Computed values

Formula  Space group  System  measured  Theory  Remark  Result
WMoSi4  Cmmm  (010) surface, 7.8 Å film  -  PET-OMat-S (machine-learned potential)  -  surface energy 2.2 J/m2
monoclinic MgWO4  -  -  band gap = 4.95 eV (77 K, excitation threshold of thermally stimulated luminescence)  HSE06@PBE  -  calculated smallest direct gap 5.136 eV
Mn3Zn2Al  P4/mmm  (110) slab, 7.8 Å film  -  PBE  -  net magnetic moment 1.5 μB/atom
hcp Re  -  (11-20) slab, 8.3 Å film  -  r2SCAN  -  density of states within about 0.2 eV of the Fermi level 0.730 states/eV per atom
insoluble anhydrite (CaSO4)  -  In-for-Ca substitution, 1 in 8  -  PBEsol  -  substitution energy 6.2 eV
IrSn4  Ccce  (110) surface, 5.6 Å film  -  WC  doubtful: it includes the strain energy of another functional's geometry  surface energy 0.7 J/m2
ordered GaTe0.5Se0.5  P-3m1  2D sheet, 2 layers  -  PBE+D3(BJ)  -  ionization energy 5.4 eV
MgI2  -  Cu-for-Mg substitution in a sheet, 1 in 12  -  PBEsol  -  net spin moment of the cell 1 μB; largest spin moment on one atom 0.348 μB
MnP-type PtSi  -  (010) slab, 9.1 Å film  -  LDA  -  density of states within about 0.2 eV of the Fermi level 0.371 states/eV per atom
ferroelectric orthorhombic HfO2  -  -  HfO2 (phase not stated): smallest direct gap = 5.9 eV  PW91  -  calculated smallest direct gap 4.609 eV
ilmenite-type ZnGeO3  R-3  (11-20) slab, 10.0 Å film  -  r2SCAN  doubtful: the cells may differ in a second way, such as a distortion that only some of them made, so their differences needn't come from the stated change  surface energy 1.4 J/m2
marcasite-type RuSb2  Pnnm  Ag substituting for Ru, 1 in 8  -  r2SCAN  doubtful: the moment doesn't fit the electron count, so bands are partly filled on this k-mesh  net spin moment of the cell 0.543 μB; largest spin moment on one atom 0.278 μB
CaInAlO4  R3m  -  -  PBE  doubtful  hole mass (harmonic mean over directions) 8.177 m_e
K2PtC2  P-3m1  (11-20) slab, 10.2 Å film  -  PBEsol  -  ionization energy 2.3 eV
ordered Sn0.5Si0.5  Pmma  (100) slab, 4.2 Å film, hydrogen-capped  -  PBE  -  ionization energy 4.0 eV
ZnSiN2  R3m  C-for-N substitution (next to 1 Si), 1 in 14  -  HSE06  -  calculated widest gap near the Fermi level 0.871 eV; calculated gap between filled and empty levels 0.000 eV; net spin moment of the cell 1 μB; largest spin moment on one atom 0.255 μB